First-principles data

PET-OMat-S (machine-learned potential) gives rhombohedral NbSi3CGe3 in R3m, #160 a shear modulus (Hill average) of 31.39 GPa, a Young's modulus (Hill average) of 84.34 GPa, an elastic constant C11 of 155.2 GPa, an elastic constant C12 of 63.89 GPa, an elastic constant C13 of 61.29 GPa and an elastic constant C33 of 128.6 GPa. Experimentally, unstrained BaF2 (Fm-3m) has a smallest direct gap of 11.0 eV (far-UV reflectance). GW (G0W0@r²SCAN) predicts that fluorite-type barium difluoride ((110) biaxial strain, ε = -1.6%) has a theoretical smallest direct gap of 9.982 eV. MACE-MPA-0 (machine-learned potential) gives hexagonal PtNiGa in P6_3/mmc, #194 a shear modulus (Hill average) of 52.88 GPa, a Young's modulus (Hill average) of 145.0 GPa, an elastic constant C11 of 280.2 GPa, an elastic constant C12 of 171.3 GPa, an elastic constant C13 of 116.7 GPa and an elastic constant C33 of 313.6 GPa. PBEsol predicts that Pd2Ni2GeSi in P4mm has a lowest optical phonon at the zone centre (negative if imaginary) of 115.4 cm⁻¹. WC gives tetragonal Cd4SSe2Te in P-4m2, #115 an electron effective mass of 0.06 electron masses. PBEsol gives rhombohedral InGa2B2As5 in R3m, #160 a volume of 19.9 Å³ per atom. PET-MAD-S 1.6 (machine-learned potential) gives monoclinic Ag5ScF8 in C2/m, #12 a bulk modulus of 48 GPa. MACE-MPA-0 (machine-learned potential) gives monoclinic LaYTa2O8 in C2, #5 a formation energy of -3.42 eV per atom. When CoMnO3 (ilmenite, R-3) is measured, the saturation moment per atom is 0.14 μB (approximate, per formula unit). PBEsol gives rhombohedral CoMnO3 in R3, #146 (remark: doubtful: a reported test of magnetic order or of stability may not show what is said of it) a magnetic moment of 0.40 μB per atom. evGW@r²SCAN predicts that monoclinic InB3N4 in Cm, #8 ((001) biaxial strain, ε = +1%) has a theoretical band gap of 2.07 eV. HSE06 predicts that monoclinic Nb2Ta3 in C2/m, #12 has a lowest optical phonon at the zone centre (negative if imaginary) of 66.10 cm⁻¹. PBEsol predicts that tetragonal Ir2FeNi in I-4m2, #119 has a magnetic moment of 0.64 μB per atom.